Simulation summary

orthorhombic CuGaSTe in I2₁2₁2₁, As_S, 1 out of 8 / PBE / ΔE_sub 1.00 eV
monoclinic ZrAl₃ in C2/m, neutral V_Zr, cell size N_atoms = 32 / LDA / average DOS within approximately ±0.4 eV of the Fermi level 0.309 states/eV per atom
rhombohedral InGaSSe in R3m, 2D slab, 3 layers thick / SevenNet-0+D3(BJ) (machine-learned potential) / energy of cleavage 0.30 J/m²
orthorhombic Al₂CO(100) slab in Ima2, 7.9 Å thick / PBEsol+D3(BJ) / EA 4.62 eV
WMoN2 in P3m1 / r2SCAN / average DOS within approximately ±0.4 eV of the Fermi level 0.360 states/eV per atom
rhombohedral C₄Si in R3̄m, neutral C_Si, C-rich environment, 70 atoms per supercell / PET-OMat-S (machine-learned potential) / formation energy 1.76 eV
trigonal VSe₂ in P3̄m1, 2D slab, 3 layers thick / r2SCAN+rVV10 / average DOS within approximately ±0.2 eV of the Fermi level 0.775 states/eV per atom
hexagonal ordered AlSe₀.₅S₀.₅ in P6₃mc, 2D slab, 2 layers thick / r2SCAN+D4 / calculated minimum direct band gap 2.902 eV
tetragonal RuAl₂(110) slab in I4/mmm, 17.7 Å thick / PBE / work function 4.27 eV
orthorhombic ordered AlP₀.₂As₀.₈ in Imm2 / PET-OMat-S (machine-learned potential) / mean atomic volume 23.0 Å³/atom
w-BN(112̄0) slab in P6₃mc, 7.6 Å thick / PBE / IP 6.61 eV
rhombohedral PtTe in R3̄m / PET-MAD-S 1.6 (machine-learned potential) / mean atomic volume 23.6 Å³/atom [measured: volume 22.65 Å³/atom (diffraction)]